r2SCAN+rVV10 predicts that AgAlS2 (space group P3m1) has a volume of 18 Å³ per atom. Measurements on it find a volume of 18.14 Å³/atom (diffraction). r2SCAN+rVV10 gives BiNaSe2 (space group R-3m, no. 166) an energy of formation of -0.9 eV per atom. the RPA on formation and cohesion (on PBEsol's orbitals) predicts that Pt3Mo (space group Pmmn, no. 59) has a formation energy by the RPA of -0.32 eV per atom. DFT (r2SCAN) predicts that InPtY (space group P-62m, no. 189) has a bulk modulus of 110 GPa.